Calculated properties

When the yttrium iron iridium silicide YFeIrSi2 [I-4m2, no. 119] ((001)-plane biaxial strain: -1%) is calculated with HISS+SOC, the atomic volume is 15.2 Å³ per atom. When intermetallic MnNi5Ga4 [P4/mmm, no. 123] (under 20 GPa) is calculated with r2SCAN meta-GGA, the magnetic moment is 0.46 μB per atom. When tetragonal perovskite BaTiO3 (uniaxial strain ε = -2.4% along [110]) is calculated with DFT-LDA, the strain energy is 6.906 meV atom⁻¹ and the axial stress under uniaxial loading (tensile positive) is -7.371 GPa. When Cs2LiRuC6N6 [Fm-3m] is calculated with PBEsol+DMFT, the highest long-lived on-site d-electron moment in the paramagnetic (PM) phase is 0.745 Bohr magnetons and the instantaneous d-shell moment (maximum over sites) is 1.522 Bohr magnetons. When Ni2CuAl3 [P3m1] is calculated with DFT (PBEsol), the bulk modulus K is 134 GPa. When the strontium hafnium platinum oxide Sr2HfPtO6 [Fm-3m, no. 225] is calculated with vdW-DF-C09, the atomic volume is 12.9 Å³ per atom. We ran r2SCAN meta-GGA on Ca8BiAsTe4Br2 [C222, no. 21] and found that its enthalpy of formation is -1.79 eV per atom. When intermetallic Mn2Fe3Co2Pt [C2/m, no. 12] is calculated with PET-OMat-S (machine-learned potential), the modulus of rigidity (Hill average) is 75.14 GPa, the E_Hill is 193.5 GPa, the Hill-averaged Poisson ratio is 0.288, the longitudinal wave velocity of the polycrystalline aggregate is 5.084 km s⁻¹, the transverse wave speed cT in a polycrystalline solid is 2.775 km s⁻¹ and the Debye temperature derived from elastic moduli is 396.4 K. When Fe3Pt12Al [P4/mmm] (+1.5% biaxial strain in the (001) plane) is calculated with DFT (PBEsol), the atomic volume is 14.6 Å³ per atom. We ran HSEsol on intermetallic Nb2VPt [P4_2/mmc, no. 131] (AFM stacking of FM (100) layers) (remark: doubtful) and found that its atomic volume is 15.8 Å³ per atom. When SmScSi (I4/mmm) is measured, a = 4.255, c = 15.56 Å (diffraction). We ran DFT (PBEsol) on the samarium scandium silicide SmScSi [I4/mmm, no. 139] and found that its unit-cell parameter a is 4.241 Å, its lattice parameter c is 15.68 Å, its volumetric mass density is 5.263 g cm⁻³, its average nearest-neighbour interatomic distance is 2.938 Å, its distance from samarium to the closest atom in its first coordination shell is 3.128 Å and its distance from Sm to its farthest first-shell neighbor is 3.762 Å. We ran LAK on VCd3 [Pm-3m] and found that its DOS within ~0.2 eV of EF is 0.644 states/eV per atom, its ⟨vF⟩ is 5.354 10⁵ m/s, its degree of spin polarisation around EF is 28.83 % and its highest spin magnetic moment among all atomic sites is 2.809 Bohr magnetons.